Simulation summary

InGaAs2O8 (C2) was studied in DFT-LDA, where its cell volume per atom equals 13.7 A^3/atom.

In the lab, unstrained BaZnO2 (P3121) shows a volume of 17.00 Å³/atom (diffraction). Within WC, BaZnO₂ (Cmcm) ((001) biaxial strain, ε = -0.5%) is found to have a cell volume per atom of 15.2 A^3/atom.

Within GFN1-xTB (tight binding), GeBi4Te7 (P-3m1) (-1.6% uniaxial strain along [11-20]) is found to have a cell volume per atom of 28.8 A^3/atom.

Experimentally, SiS2 (I-42d) has a volume of 21.34 Å³/atom (diffraction). Within GGA-PBEsol, SiS₂ (Fdd2) is found to have a cell volume per atom of 25.2 A^3/atom.

TeAsI (P3m1) was studied in DFT-LDA, where its cell volume per atom equals 30.5 A^3/atom.

Cu₂GeO₂ (C2/c) was studied in PET-MAD-S 1.6 (machine-learned potential), where its cell volume per atom equals 12.6 A^3/atom.

As measured, SrSn (Cmcm) has a volume of 33.92 Å³/atom (diffraction). Within AM05, SrSn (Cmcm) is found to have a cell volume per atom of 34.0 A^3/atom.

Within GGA-PBEsol, BiSb₃In₄O₁₂ (Pm) is found to have a cell volume per atom of 13.4 A^3/atom.

Within r²SCAN, CaMo₂O₄ (I4₁/amd) (+2.4% uniaxial strain parallel to [100]) is found to have a cell volume per atom of 12.1 A^3/atom.

Within GGA-PBEsol, Mg₂ScWS₆ (R3) is found to have a cell volume per atom of 19.4 A^3/atom.

Within GFN1-xTB (tight binding), In2Ga3AlP6 (P-4m2) is found to have a cell volume per atom of 23.3 A^3/atom.

Within r²SCAN, Ta₃WCo₂ (Fmm2) ((001) biaxial strain, ε = -1.5%) is found to have a cell volume per atom of 14.7 A^3/atom.

Within HSE, Cu5Sn (P2/m) is found to have a cell volume per atom of 13.6 A^3/atom.

Within rMS-RPBEl, ZnSiN2 (R-3m) (+1% uniaxial strain along [11-20]) is found to have a cell volume per atom of 8.8 A^3/atom.

Ti₃AuN (Pm3̄m) was studied in r²SCAN+D3(BJ)-ATM, where its cell volume per atom equals 13.8 A^3/atom.

Within MS-PBEl, Au2In3 (P-3m1) is found to have a cell volume per atom of 22.9 A^3/atom.